Calculated properties

compound & space group & expt. & functional & volume [Å³ per atom] \\
\hline
hcp Al & - & Al (Fm-3m): volume = 16.60 Å³/atom (diffraction) & EAM (force field) & 17.1 \\
In2PAs & P3m1 & - & DFT-PBEsol & 26.8 \\